First-principles data

Ca₄PI₅ (I4/mmm) by PET-OMAD-S+D3(BJ) (machine-learned potential) => volume 36.2 Å³ per atom
ZrSnS₂Se₂, atomically thin sheet, uniaxially strained by +2% along a shortest lattice vector by DFT-PBEsol => lattice constant a 3.750 Å, lattice constant b 6.491 Å, mean distance to the nearest neighbour 2.597 Å, height between the outermost atoms 3.203 Å, shortest distance from Se to its first shell of neighbours 2.688 Å, longest distance from Se to its first shell of neighbours 2.739 Å
AlTaO4 (Cmc21), +6.75% shear strain between [001] and [010] by PET-OMat-S (machine-learned potential) => energy relative to the unstrained cell 16.78 meV/atom, shear stress 6.434 GPa
stannite Cu₂ZnSnSe₄ by PET-MAD-S 1.6+D3(BJ) (machine-learned potential) => volume 22.7 Å³ per atom [observed: volume = 22.93 Å³/atom (diffraction)]
Rb₂HgF₄ (I4/mmm) by LAK => mean electron mass 0.59 electron masses
Hf₃NbO₈ (P-4m2) by r2SCAN+rVV10 (remark: doubtful) => density of states within about 0.4 eV of the Fermi level 0.268 states/eV per atom
Ta₂Ti₂CN (Pm) by MACE-MPA-0 (machine-learned potential) => energy of formation -0.87 eV per atom
cubic CuTi₂S₄, -2% equibiaxial strain in (001) by DFT (LDA) => calculated band gap 0.00 eV [observed: unstrained CuTi2S4 (spinel, Fd-3m): band gap = 0 eV (metallic, no gap)]
Co2NiCu (I4/mmm) by EAM (force field) => lowest optical phonon at the zone centre (negative if imaginary) 199.1 cm⁻¹
PdRuGe (P6₃/mmc) by DFT-PBEsol => energy of formation -0.11 eV per atom
NaLiPNbS₆ (R3) by DFT-PBE => lattice constant a 6.421 Å, lattice constant c 20.57 Å, density 2.349 g/cm³, mean distance to the nearest neighbour 2.207 Å
Ag3Co3Sn2 (R-3m) by DFT-r2SCAN => net moment 0.55 μB per atom